Simulation summary

MACE-MPA-0 (machine-learned potential) run on O3 Se1 Zn2 (Pn-3m) finished: ΔHf = -0.2 eV atom⁻¹
TASK run on B1 La1 S3(100) surface (P2_1/m), 15.1 Å film finished: calculated minimum direct energy gap = 2.553 eV [expt.: bulk B1 La1 S3 (Pna21): band gap = 3.18 eV]
HISS run on 1T-NbS2 (P-3m1), Pt substituting for Nb, 1 in 9 finished: near-Fermi-level density of states (DOS, window half-width ≈ 0.4 eV) = 0.327 states/eV per atom
DFT (LDA) run on ordered In0.2Ga0.2Al0.6Sb(010) surface (Cm), 8.8 Å film finished: electron affinity = 4.0 eV
DD-RSH-CAM run on Cd1 Cu2 S4 Si1 (Pmn2_1), platinum-for-silicon substitution, 1 in 4 finished: calculated widest gap in the density of states around EF = 1.153 eV, calculated ε(lowest unoccupied) − ε(highest occupied) = 0.992 eV [expt.: undoped Cd1 Cu2 S4 Si1 (wurtz-stannite, Pmn21): band gap = 2.45 eV (300 K, indirect)]
rev-vdW-DF2 run on IrAl2 (P31m), Sn substituting for Al (13-fold site), 1 in 36 (remark: doubtful: it includes the strain energy of another functional's geometry) finished: substitution energy E_sub = 1.9 eV
rVV10 run on Nb2 S6 Se4 Sn3 (Cm), 2D sheet, 2 layers finished: calculated E_gap = 0.2 eV
DFT-PBEsol run on Cu2 Zn1 Zr1(110) surface (Fm-3m), 6.5 Å film finished: E_vac − EF = 4.0 eV
DFT-PBEsol run on Sb6SeTe8, neutral Te vacancy (site 2 of 4) in a sheet, 30-atom cell, from the pure elements finished: E_form = 1.2 eV
r2SCAN+rVV10 run on Bi2 Ni1 Pt1(11-20) surface (P-3m1), 10.7 Å film finished: surface energy σ = 1.0 J/m2
DFT-PBEsol run on B3 Hf2 (Cmcm), aluminum-for-boron substitution (site 3 of 3), 1 in 30 finished: near-Fermi-level density of states (DOS, window half-width ≈ 0.4 eV) = 0.296 states/eV per atom
DFT-PBEsol run on C2 Ga1 Ge1 Mo4 (P-6m2), antimony-for-germanium substitution, 1 in 4 finished: substitution energy E_sub = 0.9 eV
r2SCAN+D4 run on CdHg4SSe4 (Imm2), (010) surface, 8.6 Å film finished: calculated minimum direct energy gap = 0.953 eV
DFT (r2SCAN) run on Pb1 Se5 Sn4(100) surface (C2/m), 6.1 Å film (remark: doubtful: the cells may differ in a second way, such as a distortion that only some of them made, so their differences needn't come from the stated change) finished: electron affinity = 4.1 eV
DFT-PBEsol run on TaNb2Ru5 (Pbam), Ti substituting for Ta, 1 in 4 finished: substitution energy E_sub = -0.5 eV
DFT (r2SCAN) run on C7 Si5 (Pm), neutral silicon-site vacancy (site 4 of 5), 24-atom cell (remark: doubtful: the result may have an error that comes from the set-up or the analysis) finished: average nearest-neighbor outward relaxation at the defect site = 0.378 Å
hybrid DFT (HSE06) run on YAgHfS4 (Imma), Ta substituting for Hf, 12.5% Ta (remark: doubtful) finished: calculated widest gap in the density of states around EF = 0.778 eV
hybrid DFT (HSE06) run on InAl2Ga2BP6 (Cm) finished: atomic volume = 20 Å3/atom
DFT (r2SCAN) run on Hf1 Te6 Ti2, 2D sheet finished: E_vac − EF = 5.0 eV
DFT (r2SCAN) run on MgLaPt (P4/nmm) finished: near-Fermi-level density of states (DOS, window half-width ≈ 0.2 eV) = 0.637 states/eV per atom
DFT (r2SCAN) run on Mo2 V2 W1(0001) surface (R-3m), 13.3 Å film finished: E_vac − EF = 3.9 eV
DFT-PBEsol run on Au1 Si2 Sr1 Zn1(100) surface (I-4m2), 4.3 Å film finished: surface energy σ = 1.0 J/m2
DFT (r2SCAN) run on Fe14AlSi (P4/mmm), Cr substituting for Fe (site 3 of 5), 1 in 28 (remark: doubtful) finished: substitution energy E_sub = 0.7 eV
DFT (r2SCAN) run on Al3 Mg1 Sr1 (I-4m2), neutral aluminum-site vacancy (4-fold site), 45-atom cell finished: average nearest-neighbor outward relaxation at the defect site = 0.080 Å, largest displacement of a host atom = 0.087 Å
DFT-PBEsol run on IrCo14Pt (P4/mmm), neutral Co vacancy (site 2 of 5), 32-atom cell finished: near-Fermi-level density of states (DOS, window half-width ≈ 0.4 eV) = 1.268 states/eV per atom, spin polarization near EF = -46.71 %, M_tot per cell = 46.08 μ_B, largest local spin magnetic moment μ_spin = 1.747 μ_B
DFT-PBEsol run on CdPbO3 (R-3), (0001) surface, 10.0 Å film finished: VBM depth below vacuum = 6.6 eV
SevenNet-0 (machine-learned potential) run on Cs4 Ir1 O3 S1 (Cm) finished: ΔHf = -1.1 eV atom⁻¹
BEEF-vdW run on ordered Sn0.5Ge0.5 (P-4m2), antimony-for-germanium substitution (next to 2 Ge and 2 Sn), 1 in 16 finished: near-Fermi-level density of states (DOS, window half-width ≈ 0.4 eV) = 0.171 states/eV per atom
MS0 run on HfSeTe (C2/m), sheet, 1 layer finished: VBM depth below vacuum = 5.0 eV
B3LYP run on wolframite-type NiMoO4 (P2/c), antimony-for-nickel substitution, 1 in 4 finished: calculated widest gap in the density of states around EF = 1.104 eV, calculated ε(lowest unoccupied) − ε(highest occupied) = 0.000 eV, M_tot per cell = 5 μ_B, largest local spin magnetic moment μ_spin = 1.651 μ_B [expt.: undoped NiMoO4 (P2/c): band gap = 1.7 eV (polycrystal, 295 K, optical reflectance edge)]
hybrid DFT (HSE06) run on Gd1 Hg1(110) surface (Pm-3m), 15.7 Å film finished: calculated E_gap = 0.0 eV
DFT-PBEsol run on V2 W1 (I4/mmm), neutral tungsten-site vacancy, 27-atom cell finished: near-Fermi-level density of states (DOS, window half-width ≈ 0.4 eV) = 1.241 states/eV per atom